Calculated properties

With MACE-MPA-0+D3(BJ) (machine-learned potential), we obtain for SnSiO₄ [P6₃mc] a ΔE_f of -2.1 eV per atom.
With DFT-r2SCAN, we obtain for cubic K₂SiF₆ (uniaxial ε_[111] = +3%, ε_⊥ = 0) (remark: without LO-TO splitting) a highest Γ-point phonon frequency of 732 cm-1. Measurements on unstrained K2SiF6 (cubic, Fm-3m) find a highest zone-centre phonon of 722 cm⁻¹ (powder, infrared and INS).